Simulation summary

Ta₁₁TcGe₂₄ (Pmmm) by r²SCAN => average volume per atom 16 A^3/atom
GaGe₂P (Pmm2) by HSE06 => average volume per atom 22 A^3/atom
La₄Ru₁₅SbAs₄₅Te₃ (R3) by r²SCAN => average volume per atom 19 A^3/atom
Tl₂In₂SiS₆ (I4/mcm) by r2SCAN+rVV10 => average volume per atom 26 A^3/atom
ordered Ga₀.₅Al₀.₅Te (Cmc2₁) by r2SCAN+rVV10 => average volume per atom 31 A^3/atom
MoBAs (Pmma) by r²SCAN => average volume per atom 14 A^3/atom
BaCN₂ (R-3m) by HSEsol => average volume per atom 20 A^3/atom
Sc₄Mg₃Si₂ (P2/m) by r²SCAN => average volume per atom 21 A^3/atom
Ti2MoTe2S4 (P63/mmc) by r2SCAN+rVV10 => average volume per atom 21 A^3/atom
InN (F-43m) by r2SCAN+rVV10 => average volume per atom 15 A^3/atom [experiment: InN (P63mc): volume = 15.39 Å³/atom (diffraction)]
CrIrAu (P4/nmm) by r²SCAN => average volume per atom 15 A^3/atom
SbAsOSeS (P21/c) by r2SCAN+D4 => average volume per atom 24 A^3/atom